DFT results

Ba4Zn3CdO4Se4 (Pm) / MACE-MPA-0 (machine-learned potential) / highest Γ-point phonon frequency of the simulation cell: 524.2 cm^-1
MgZn5Se6 (Pmm2, orthorhombic), neutral point defect V_{Zn} (site 2 of 3), 24-atom supercell, referenced to the pure elements / DFT-PBEsol / formation energy: 3.3 eV
ordered W0.5Mo0.5Te2 (P-6m2, hexagonal), point defect Al_{Mo}, sublattice concentration 1/4 / rev-vdW-DF2 / lattice constant a: 3.572 Å / lattice parameter c: 14.03 Å / average distance from the impurity site to the 6 nearest atoms: 2.796 Å / ΔV/V (per-atom volumes): 1.775 %
InGa2PSb2 (100) (I-4m2, tetragonal), film thickness 8.5 Å / LAK / electron affinity: 4.1 eV
TaMoN2 (P-3m1, trigonal) / DFT-PBE / density of states within about 0.4 eV of the Fermi energy: 0.378 states/eV per atom
ordered Ga0.2Al0.8Sb (Cm, monoclinic), point defect Hg_{Al} (site 1 of 2), sublattice concentration 1/12 / DFT-PBE / calculated maximum bandgap in the neighbourhood of the Fermi energy: 0.819 eV / calculated electronic gap between occupied and empty levels: 0.000 eV [experiment: Ga0.2Al0.8Sb (alloy, F-43m): band gap = 1.49 eV (300 K, cast ingot, p-type 8.6e17 to 2.8e18 cm-3, optical)]
Ba2ZrSnO6 (Fm-3m, cubic) / DFT (r2SCAN) / calculated maximum bandgap in the neighbourhood of the Fermi energy: 4.261 eV / calculated electronic gap between occupied and empty levels: 4.261 eV [experiment: BaZr0.5Sn0.5O3 (alloy, Pm-3m): band gap = 4.2 eV (UV-vis diffuse reflectance at room temperature)]
SrZrO3 (P4/mbm, tetragonal) / MACE-MPA-0+D3(BJ) (machine-learned potential) / elastic modulus C44: 86.19 GPa / Poisson's ratio from the Hill-averaged bulk and shear moduli: 0.250 / longitudinal wave velocity of the polycrystalline aggregate: 7.120 km s⁻¹ / shear sound speed (polycrystalline): 4.110 km s⁻¹ / Debye temperature from elastic constants: 561.4 K [experiment: SrZrO3 (Pnma): Poisson's ratio = 0.25]
Ag2AlGaSe4 (I-4, tetragonal) / DFT (LDA) / longitudinal wave velocity of the polycrystalline aggregate: 4.127 km s⁻¹ / shear sound speed (polycrystalline): 1.918 km s⁻¹ / Debye temperature from elastic constants: 224.1 K
ordered Al0.25Ga0.75Sb (P-43m, cubic), neutral point defect Cu_{i}, 32-atom supercell, referenced to the pure elements / DFT-PBE (remark: doubtful) / formation energy: 1.5 eV
RuNiSi2 (001) (P21, monoclinic), film thickness 9.1 Å / DFT (LDA) / WF: 4.7 eV
MnP-type PtSi / DFT-PBE / density of states within about 0.2 eV of the Fermi energy: 0.230 states/eV per atom
ZrTaTe4 (P-3m1, trigonal) / LDA (VWN) / density of states within about 0.4 eV of the Fermi energy: 0.513 states/eV per atom
ordered AlP0.5As0.5 (100) (P-4m2, tetragonal), film thickness 13.9 Å / PBE+D3 / VBM depth below vacuum: 5.4 eV
Fe2AsI (P4mm, tetragonal), two-dimensional structure, 1L / PBE+D3(BJ) / density of states within about 0.2 eV of the Fermi energy: 0.609 states/eV per atom / spin polarization near the Fermi level: 6.27 % / highest spin magnetic moment among all atomic sites: 2.397 μ_B
Mo3SSe4Te (Cm) / PBE+D3(BJ) (remark: doubtful) / CBM effective mass: 0.58 m0
RbH2ZnOI3 (Cc, monoclinic) / MACE-MPA-0 (machine-learned potential) / atomic volume: 32 Å^3/atom
ZrTi2FeNi2 (010) (P21/m, monoclinic), film thickness 8.2 Å / DFT-PBE (remark: doubtful) / density of states within about 0.2 eV of the Fermi energy: 0.804 states/eV per atom
Ba5SrO6 (C2/m, monoclinic), point defect K_{Ba} (site 1 of 3), sublattice concentration 1/10 / DFT-PBEsol (remark: doubtful: the moment doesn't fit the electron count, so bands are partly filled on this k-mesh) / total spin magnetic moment of the cell: 0.684 μ_B / highest spin magnetic moment among all atomic sites: 0.083 μ_B
InGa2AlO6 (R3, rhombohedral) / DFT-PBEsol / ⟨ε∞⟩: 4.247 / directionally averaged long-wavelength refractive index: 2.061 / refractive index difference ne − no: -0.054
B2 CuZn / DFT-PBE / lattice constant a: 2.968 Å / crystal density: 8.187 g/cc / mean nearest-neighbour (NN) spacing: 2.571 Å / shortest interatomic contact: 2.571 Å [experiment: a = 2.94 Å (β-brass, CsCl type, 298 K), density = 8.32 g/cm³ (zhanghengite, calculated from X-ray cell)]
LaBC (I4mm, tetragonal), point defect Ba_{La}, sublattice concentration 1/8 / PET-MAD-S 1.6 (machine-learned potential) / substitutional energy: 2.0 eV
ThRhGa (P-62m), Zr substituting for Th, 11.1% Zr / DFT (r2SCAN) / density of states within about 0.4 eV of the Fermi energy: 0.625 states/eV per atom
Sb2Se3 (Pnma, orthorhombic), two-dimensional structure, 2-layer / PBE+D3 / VBM depth below vacuum: 5.2 eV [experiment: Sb2Se3 (orthorhombic, Pbnm setting, Pnma): ionisation energy = 5.13 eV ((100) face, XPS valence band edge and secondary electron cut-off)]